Simulation summary

According to vdW-DF-cx, SnSSe (P63mc) has a volume of 24.4 Å³/atom.
According to DFT (PBEsol), PbCu₂S₂ (No. 139) has a volume of 17.3 Å³/atom.
At the BLYP level, CdHg₃Zn₂O₆ (No. 156) (under an applied pressure of 6 GPa) shows a volume of 15.6 Å³/atom.
According to DFT (PBE), CsMnP (No. 129) (without spin polarization) has a volume of 31.9 Å³/atom. When CsMnP (P4/nmm) is measured, the volume is 26.67 Å³/atom (diffraction).
According to DFT (PBE), NbN (Fm-3m) has a volume of 10.8 Å³/atom. When NbN (Fm-3m) is measured, the volume is 10.57 Å³/atom (diffraction).
At the DFT (PBEsol) level, Mo₂Pt (No. 155) shows a volume of 15.0 Å³/atom.
According to DFT (PBE), Ti6CN5 (C2/m) (-3% biaxial strain in the (001) plane) has a volume of 9.3 Å³/atom.
According to DFT (r2SCAN), calcite-type NiCO₃ has a volume of 8.9 Å³/atom. When NiCO3 (R-3c) is measured, the volume is 8.98 Å³/atom (diffraction).
According to DFT (PBE), cubic perovskite MgSnO₃ has a volume of 13.1 Å³/atom.
At the DFT (PBE) level, Ti₃Co₃SiGe₂ (No. 189) shows a volume of 13.5 Å³/atom.
At the DFT (PBEsol) level, SnSi₄C₅ (No. 160) shows a volume of 11.4 Å³/atom.
According to MACE-MPA-0 (machine-learned potential), GdAgAl₃ (No. 107) has a volume of 20.1 Å³/atom.
According to r2SCAN+D4, zinc-blende CdTe (F-43m) has a volume of 34.8 Å³/atom. As measured, CdTe (F-43m) has a volume of 34.01 Å³/atom (diffraction).
According to DFT (PBE), Nb₃W₃C₅ (No. 8) has a volume of 11.7 Å³/atom.
At the RPBE level, ScCu₂ (No. 139) (under an applied pressure of 15 GPa) shows a volume of 14.0 Å³/atom.
According to vdW-DF-cx, Pd₂BiSn (No. 187) has a volume of 21.0 Å³/atom.
At the DFT (LDA) level, InN (F-43m) shows a volume of 15.0 Å³/atom. Experimentally, InN (P63mc) has a volume of 15.39 Å³/atom (diffraction).
According to DFT (r2SCAN), VTiO4 (Cmmm) has a volume of 10.1 Å³/atom.
At the rigid-ion Morse (force field) level, cuprite (Cu₂O) (-1.2% equibiaxial strain in (111)) shows a volume of 12.9 Å³/atom. In experiments on unstrained Cu2O (Pn-3m), the volume is 12.97 Å³/atom (diffraction).
According to PBE+D3(BJ), LuScO₂Br₂ (No. 99) has a volume of 18.6 Å³/atom.
At the PET-OMat-S (machine-learned potential) level, matlockite-type SrFCl (P4/nmm) shows a volume of 20.5 Å³/atom. In experiments on SrFCl (P4/nmm), the volume is 19.74 Å³/atom (diffraction).
At the PET-MAD-S 1.6+D3(BJ) (machine-learned potential) level, SnMoS₄ (No. 187) (+0.75% equibiaxial strain in (0001)) shows a volume of 20.3 Å³/atom.
At the DFT (PBEsol) level, Ba2TiSnO6 (P4/mmm) (+1.5% uniaxial strain along [110]) shows a volume of 13.4 Å³/atom.
According to DFT (PBE), Pb₂AlVO₆ (No. 123) (under an applied pressure of 4 GPa) has a volume of 11.4 Å³/atom.
According to DFT (LDA), Nb3ZrN4 (C2/m) has a volume of 10.7 Å³/atom.
According to PET-OMat-S (machine-learned potential), Nb₂CN (No. 164) (ordered P3̄m1 structure with 25% unlike-atom pairs) has a volume of 11.1 Å³/atom.
At the DFT (r2SCAN) level, ZrV4C3 (P63/mmc) (at 5 GPa) shows a volume of 11.0 Å³/atom.
According to DFT (PBE), Ruddlesden-Popper Sr₂MoO₄ has a volume of 14.3 Å³/atom.
According to DFT (PBE), BaHfGe₂Cl (No. 9) (uniaxial strain ∥ [100]: -2.4%) has a volume of 27.2 Å³/atom.
At the DFT (PBEsol) level, MgAl (R-3m) shows a volume of 19.1 Å³/atom.
At the DFT (PBE) level, NbW (No. 65) shows a volume of 16.9 Å³/atom.
At the DFT (PBEsol) level, GeSi₃O₈ (No. 65) (+2.4% equibiaxial strain in (001)) shows a volume of 8.5 Å³/atom.